Calculated properties

When Ru2 Ta1 Ti1 in #123 is calculated with DFT-PBE, the elastic Debye temperature θD is 341.0 K. When ordered Mg0.25Cd0.25Zn0.5O in #38 (under uniaxial strain of +1.5% in the [010] direction) is calculated with GW (G0W0@PBE), the calculated Eg (direct) is 1.583 eV. We ran RPBE on a sheet of GeBi2S2Te2 (+1% biaxial strain in its plane) (remark: doubtful) and found that its electron affinity (EA) is 5.16 eV. When Cr1 S4 Ti1 in #187 is calculated with rVV10 (remark: doubtful), the atomic volume is 18.2 Å³ per atom. We ran DFT-PBE on Al3 Pd4 Si1 in #146 and found that its crystal density is 7.616 g cm⁻³, its mean NN distance is 2.545 Å, its a-axis lattice constant is 6.950 Å, its lattice parameter c is 8.361 Å and its average nearest-neighbor distance at the 13-coordinate Al site is 2.805 Å. When Mn1 O6 Pb1 Ti2 in #146 is calculated with WC, the total magnetic moment per atom is 0.50 Bohr magnetons per atom. Measurements on Ba3 Co1 O9 Sb2 (P63/mmc) find a saturation moment per atom of 0.1293 μB (single crystal, in a saturating field, along c, 1.3 K, pulsed-field magnetization above the 32.8 T saturation field). We ran DFT-r2SCAN on Ba3 Co1 O9 Sb2 in #194 and found that its total magnetic moment per atom is 0.20 Bohr magnetons per atom. In the lab, TlY (Pm-3m) shows a volume of 26.39 Å³/atom (diffraction). When CsCl-type TlY is calculated with DFT-r2SCAN, the atomic volume is 26.9 Å³ per atom. When a two-dimensional (2D) nanosheet of ordered HfVS1.5Se2.5 is calculated with DFT-PBEsol, the WF is 5.39 eV. When CdF2 (Fm-3m) is measured, the volume is 13.03 Å³/atom (diffraction). When PbCl2-type CdF2 is calculated with DFT-PBE, the atomic volume is 13.0 Å³ per atom. When H4ScNF4 (Pnma) at ambient pressure is measured, the volume is 10.73 Å³/atom (93 K, diffraction). When H4ScNF4 in I4/mcm (at 2 GPa) is calculated with r2SCAN+D3(BJ), the atomic volume is 9.5 Å³ per atom. When HfNbSi2 in R-3m is calculated with PET-OMat-S (machine-learned potential), the lowest optical-branch frequency at the BZ center (negative for an imaginary mode) is 129.6 cm^-1.